DFT results

| Crystal | Space group | observed | Functional | Result |
|---|---|---|---|---|
| La3 Se4 | I-43d, no. 220 | a = 9.048 Å (diffraction) | revTPSS | a-axis lattice constant 9.038 Å |
| inverse spinel CoGa2O4 | Imma, no. 74 | - | HSE06+D3 | a-axis lattice constant 5.752 Å; b-axis length 5.893 Å; c lattice constant 8.303 Å |